First-principles data

tantalum disulfide (#166) was studied in vdW-DF2, where its formation enthalpy equals -1.19 eV per atom. Experiment gives TaS2 (P63/mmc) a formation enthalpy of -354 kJ/mol (powder, Kubaschewski's thermochemical tables).
Within PBE+D3(BJ), the Au-Ag compound Au₄Ag (#71) (remark: doubtful: it includes the strain energy of another functional's geometry) is found to have a formation enthalpy of -0.02 eV per atom.